How well do first-principles methods describe C5H9N3O (P21/c)?

### Volume
| source | value | notes |
|---|---|---|
| r2SCAN+rVV10 | 7.93 Å³/atom | calculated |
| experiment | 8.61 Å³/atom | 294 K, diffraction |